compound, space group, method, calculated band gap [eV], observed
HfO2, P42/nmc, r2SCAN, 5.3, HfO2 (P21/c): band gap 5.9 eV